{"compound": "SbCuS2", "space_group": "P3m1", "method": "PET-MAD-S 1.6 (machine-learned potential)", "V/N [Å³ per atom]": 20.5, "lab value": "SbCuS2 (Pnma): volume = 20.69 Å³/atom (diffraction)"}